ordered Ba0.25Ca0.75HN in No. 107 was studied in PBE0, where its calculated VBM–CBM gap equals 3.66 eV.
FeMn in No. 65 was studied in PBEsol (remark: doubtful), where its net magnetic moment μ equals 0.00 μ_B/atom.
Within vdW-DF-cx, CuNiRh in No. 99 is found to have an electronic DOS in a window of about ±0.2 eV centered on the Fermi energy of 1.389 states/eV per atom, a spin polarisation in the vicinity of the Fermi level of -21.67 % and a maximum local spin moment of 0.605 Bohr magnetons.
GaLa3C in No. 221 was studied in r2SCAN, where its Poisson's ratio from the Hill-averaged bulk and shear moduli equals 0.232, its speed of sound (longitudinal, polycrystalline) equals 4.299 km/s, its isotropic aggregate VS equals 2.538 km/s and its ΘD (elastic) equals 276.1 K.
KLiO in Cmce (+0.75% shear strain between [100] and [010]) was studied in r2SCAN, where its calculated lowest direct bandgap equals 3.249 eV.
NbV3Hf2N6 in No. 187 was studied in HSE06, where its calculated VBM–CBM gap equals 0.00 eV.
Mg2AlIn3Se8 in R-3m was studied in r2SCAN, where its E_form equals -0.95 eV atom⁻¹.
Within PBEsol, ZnMn3Te4 in R3m (remark: not the ground state; without LO-TO splitting) is found to have a highest optical phonon frequency at Γ of 203 1/cm.
When LaSe (Fm-3m) is measured, the Debye temperature is 231 K (calorimetric, low-temperature specific heat). B1 lanthanum monoselenide was studied in PET-OMAD-S (machine-learned potential), where its speed of sound (longitudinal, polycrystalline) equals 4.086 km/s, its isotropic aggregate VS equals 1.688 km/s and its ΘD (elastic) equals 188.9 K.
Experimentally, MnAlGe (P4/nmm) at ambient pressure has a volume of 15.15 Å³/atom (diffraction). Cu2Sb-type manganese aluminum germanide in No. 129 (pressurized to 5 GPa) was studied in HSE06 (remark: doubtful), where its mean atomic volume equals 15.4 Å^3/atom.
Sn3HgPb2Se6 in No. 12 (ε_[010] = -1%, uniaxial) was studied in r2SCAN (remark: without LO-TO splitting), where its highest optical phonon frequency at Γ equals 184 1/cm.
TiLa2SrO6 in No. 148 was studied in HSE06, where its calculated lowest direct bandgap equals 4.963 eV.
Within PET-OMat-S (machine-learned potential), SnScTe in No. 129 (pressurized to 4 GPa) is found to have a mean atomic volume of 23.8 Å^3/atom.
Within PET-OMat-S (machine-learned potential), Ir2Ga3 in P-3m1 is found to have a GH of 48.93 GPa, an isotropic Young's modulus in the Voigt–Reuss–Hill (VRH) scheme of 133.1 GPa, an elastic modulus C11 of 226.4 GPa, an elastic modulus C12 of 114.0 GPa, an elastic modulus C13 of 124.4 GPa and an elastic modulus C33 of 253.8 GPa.
Ni4SiGe in Imma was studied in PBEsol, where its electronic DOS in a window of about ±0.4 eV centered on the Fermi energy equals 0.306 states/eV per atom.
Si2MoVN4 in P3m1 was studied in r2SCAN, where its D_calc equals 5.121 g/cm^3, its average nearest-neighbor distance equals 1.952 Å, its a equals 2.810 Å, its c lattice constant equals 12.29 Å and its avg. NN distance at the Si site (6 neighbors) equals 2.155 Å.
BaZrF6 in Cmme (+3% biaxial strain in the (001) plane, other dimensions held) was studied in GW (G₀W₀@HSE06), where its calculated VBM–CBM gap equals 10.84 eV.
cesium hexafluoroiodate(V) in No. 166 was studied in PBEsol+D3(BJ), where its incompressibility equals 16 GPa.
Experimentally, Al2Ti (Cmmm) has a volume of 16.09 Å³/atom (diffraction). ZrGa2-type Al2Ti was studied in r2SCAN, where its mean atomic volume equals 15.7 Å^3/atom.
Experimentally, unstrained ZnMoO4 (P2/c) has a highest zone-centre phonon of 878 cm⁻¹ (powder, FT-Raman). zinc molybdate in No. 14 ((001) biaxial strain, ε∥ = -1.5%, ε⊥ = 0) was studied in PBEsol (remark: without LO-TO splitting), where its highest optical phonon frequency at Γ equals 999 1/cm.
InGaB2P4 in Amm2 was studied in HISS, where its GH equals 81.64 GPa, its isotropic Young's modulus in the Voigt–Reuss–Hill (VRH) scheme equals 199.3 GPa, its Poisson's ratio from the Hill-averaged bulk and shear moduli equals 0.221, its empirically predicted hardness HV equals 12.33 GPa, its speed of sound (longitudinal, polycrystalline) equals 7.409 km/s and its isotropic aggregate VS equals 4.435 km/s.
In experiments on YNbO4 (C2/c), the volume is 12.36 Å³/atom (diffraction). yttrium niobate in No. 12 was studied in HSE06, where its mean atomic volume equals 15.1 Å^3/atom.
Within PBEsol, Cs2ScGaTe4 in C2 is found to have an E_form of -0.94 eV atom⁻¹.
Within MACE-MPA-0 (machine-learned potential), In3AlO6 in P-6m2 is found to have a lowest zone-center optical phonon frequency (negative if imaginary) of 77.27 1/cm.